Computed values

Calculations on ordered Zr0.25Ti0.75Si (Pm, #6) with PBEsol yield a cell length a of 5.056 Å, a unit cell dimension b of 3.662 Å, a lattice parameter c of 6.594 Å, a mass density of 4.722 g/cm^3, a mean distance to the closest neighbouring atom of 2.498 Å and an interaxial angle β in the conventional cell of 90.67 deg. With LDA+U, we obtain for Sb2RuFeO6 (R3, #146) a theoretical electronic band gap of 0.00 eV. Measurements on NaAuTe (P63/mmc) find a volume of 25.54 Å³/atom (diffraction). Calculations on NaAuTe (P4/nmm) with LDA yield a volume per atom of 23.4 Å³/atom. Calculations on TiFeO4 (C222, #21) ([110] axis strained uniaxially by -1.5%) with PBEsol yield a net spin moment of 0.00 μ_B/atom. With PET-MAD-S 1.6 (machine-learned potential), we obtain for Ge7Si (P3m1) (+2% biaxial strain in the (0001) plane) a volume per atom of 23.3 Å³/atom. Calculations on Ta5NbC6 (Pmmm, #47) (biaxial ε∥ = +1.5%, (001) plane) with RPBE yield an electronic DOS in a window of about ±0.4 eV centered on the Fermi energy of 0.324 states/eV per atom. Calculations on ordered CuGa0.5Al0.5Te2 (I-4, #82) with PBE yield a cell length a of 6.098 Å, a lattice parameter c of 12.14 Å, a mass density of 5.400 g/cm^3, a mean distance to the closest neighbouring atom of 2.618 Å, a shortest Cu–X distance (X in the first shell) of 2.598 Å and a longest Cu–neighbour distance in the first coordination sphere of 2.599 Å. Experiment gives unstrained Ta2O5 (Pmmm) a volume of 12.73 Å³/atom (diffraction). With PET-OMat-S+D3(BJ) (machine-learned potential), we obtain for Ta2O5 (Pmm2, #25) (biaxial ε∥ = +1.2%, (001) plane) (remark: doubtful) a volume per atom of 12.8 Å³/atom. With LDA, we obtain for LiCrS2 (C2/m, #12) a net spin moment of 0.00 μ_B/atom. With r2SCAN, we obtain for PdAuSn8 (C222, #21) a volume per atom of 24.8 Å³/atom. With MACE-MPA-0 (machine-learned potential), we obtain for ScIn2AlO6 (Cm, #8) ([100] axis strained uniaxially by -1%) an E(ε) − E(0) of 0.475 meV atom⁻¹ and an applied uniaxial stress (σ > 0 for tension) of -1.161 GPa. With PBEsol, we obtain for KCd4P3 (R-3m, #166) (biaxial ε∥ = -3%, (0001) plane) an ε⊥ (normal to the (0001) plane) of 2.259 %.